Task: estimate the WC result for Na3As-type Na3Sb.
Answer: hole mass (harmonic mean over directions) 0.195 m_e

Q: What does r2SCAN give for H2NiO2 (P-3m1, No. 164)?
A: The hole mass (harmonic mean over directions) is 1.272 m_e and the largest spin moment on one atom is 1.686 μB.
As measured, H2NiO2 (P-3m1) has an ordered moment of 2 μB (beta, brucite type, powder, for Ni, neutron diffraction).